First-principles data

Crystal	Symmetry	Case	Method	Remark	Result	lab value
ordered AlP0.2Sb0.8	Imm2, #44	neutral antimony-on-aluminum antisite defect (next to 2 P and 2 Sb), 70-site supercell	r2SCAN	-	calculated largest energy gap near the Fermi level 1.083 eV; calculated ε(lowest unoccupied) − ε(highest occupied) 1.083 eV	-
MgLaNO	Pca21, #29	bismuth on the magnesium site, 1/8 substitution	r2SCAN	-	calculated largest energy gap near the Fermi level 1.524 eV; calculated ε(lowest unoccupied) − ε(highest occupied) 0.000 eV	-
ordered PtS1.6Se0.4	P-3m1, #164	phosphorus on the sulfur site (site 1 of 4), 1/24 substitution	HSE06+D3(BJ)	-	calculated largest energy gap near the Fermi level 0.218 eV; calculated ε(lowest unoccupied) − ε(highest occupied) 0.000 eV	-
ZnGa2SSe3	P1, #1	-	HSE06	-	calculated largest energy gap near the Fermi level 2.701 eV; calculated ε(lowest unoccupied) − ε(highest occupied) 2.701 eV	-
LiLa2FeO6	R-3, #148	neutral iron-on-lithium antisite defect, 40-site supercell	HSE06	not the ground state; doubtful	calculated largest energy gap near the Fermi level 1.206 eV	-
LiNbO3-type MgTiO3	R3c, #161	iridium on the titanium site, with 12.5% iridium	HSE06	-	calculated largest energy gap near the Fermi level 1.575 eV; calculated ε(lowest unoccupied) − ε(highest occupied) 1.575 eV; M_tot per cell 1 Bohr magnetons; maximum site-projected spin moment 0.588 Bohr magnetons	undoped MgTiO3 (R-3): band gap = 3.7 eV (298 K)
CsNa2H2F	Immm, #71	neutral missing hydrogen atom, 30-site supercell	BEEF-vdW	-	calculated largest energy gap near the Fermi level 1.925 eV; calculated ε(lowest unoccupied) − ε(highest occupied) 0.690 eV	-
Lu2Si2O7	C2/m	Nb substituting for Si, 1 in 6	HSE06	-	calculated largest energy gap near the Fermi level 4.085 eV; calculated ε(lowest unoccupied) − ε(highest occupied) 2.010 eV; M_tot per cell 1 Bohr magnetons	undoped Lu2Si2O7 (C2/m): optical gap = 7.15 eV (10 K, exciton peak in synchrotron VUV luminescence excitation)
WCl3Br	C2/m, #12	-	GW (G₀W₀@r2SCAN)	doubtful	calculated largest energy gap near the Fermi level 1.388 eV	-
Cs2Mn3Te4	Ibam, #72	-	HSE06	not the ground state	calculated largest energy gap near the Fermi level 2.007 eV; calculated ε(lowest unoccupied) − ε(highest occupied) 2.007 eV; maximum site-projected spin moment 4.663 Bohr magnetons	-
La2C2N4O	C2/c, #15	phosphorus on the oxygen site, 1/6 substitution	vdW-DF-C09	doubtful	calculated largest energy gap near the Fermi level 1.597 eV	-
CaSnN2	I-42d, #122	-	HISS	-	calculated largest energy gap near the Fermi level 3.161 eV; calculated ε(lowest unoccupied) − ε(highest occupied) 3.161 eV	CaSnN2 (R-3m): band gap = 2.3 eV (UV-vis diffuse reflectance)
CaSc2SiN4	Cmcm, #63	oxygen on the nitrogen site (next to 1 Si), 1/16 substitution	HSE06	-	calculated largest energy gap near the Fermi level 2.102 eV; calculated ε(lowest unoccupied) − ε(highest occupied) 0.000 eV	-
HgAlSCl	P3m1	-	rVV10	-	calculated largest energy gap near the Fermi level 1.532 eV; calculated ε(lowest unoccupied) − ε(highest occupied) 1.532 eV	-
MgCdZn2Se4	Pmm2, #25	neutral selenium interstitial, 32-site supercell	PBEsol	-	calculated largest energy gap near the Fermi level 1.230 eV; calculated ε(lowest unoccupied) − ε(highest occupied) 1.230 eV	-
CdZn5SeTe5	P3m1, #156	neutral oxygen in an interstitial position, 48-site supercell	HSE06	-	calculated largest energy gap near the Fermi level 1.903 eV; calculated ε(lowest unoccupied) − ε(highest occupied) 1.903 eV	-
In3Al3PAs5	P1, #1	-	DD-RSH-CAM	-	calculated largest energy gap near the Fermi level 1.631 eV; calculated ε(lowest unoccupied) − ε(highest occupied) 1.631 eV	-
cation-ordered rock-salt Li3NbO4	-	gold on the niobium site, 1/4 substitution	HSE06	-	calculated largest energy gap near the Fermi level 3.892 eV; calculated ε(lowest unoccupied) − ε(highest occupied) 3.892 eV	-
Ag2GeS3	Cmc21, #36	-	HSE06	-	calculated largest energy gap near the Fermi level 1.655 eV; calculated ε(lowest unoccupied) − ε(highest occupied) 1.655 eV	band gap = 1.98 eV (optical absorption edge)
ordered Mg0.75Cd0.25O	Pmn21, #31	copper on the magnesium site (site 2 of 2), 1/12 substitution	B1WC	-	calculated largest energy gap near the Fermi level 2.440 eV; calculated ε(lowest unoccupied) − ε(highest occupied) 2.440 eV; M_tot per cell 1 Bohr magnetons; maximum site-projected spin moment 0.712 Bohr magnetons	-
ZnGa2Se4	P-42m, #111	aluminum on the gallium site, 1/8 substitution	HSE06	-	calculated largest energy gap near the Fermi level 2.254 eV; calculated ε(lowest unoccupied) − ε(highest occupied) 2.254 eV	undoped ZnGa2Se4 (phase not stated): band gap = 2.2 eV (298 K, approximate; structure uncertain)
MgAg2GeS4	Pmn21, #31	silicon on the germanium site, 1/4 substitution	PBEsol	-	calculated largest energy gap near the Fermi level 1.086 eV; calculated ε(lowest unoccupied) − ε(highest occupied) 1.086 eV	-
MgCdZn2Te4	R3m, #160	arsenic on the tellurium site (next to 1 Cd and 3 Zn), 1/16 substitution	BLYP	-	calculated largest energy gap near the Fermi level 1.033 eV; calculated ε(lowest unoccupied) − ε(highest occupied) 0.000 eV	-
BeHgZnS3	Imm2, #44	arsenic on the sulfur site (next to 2 Be), 1/15 substitution	HSE06	-	calculated largest energy gap near the Fermi level 1.132 eV; calculated ε(lowest unoccupied) − ε(highest occupied) 0.807 eV; M_tot per cell 1 Bohr magnetons; maximum site-projected spin moment 0.240 Bohr magnetons	-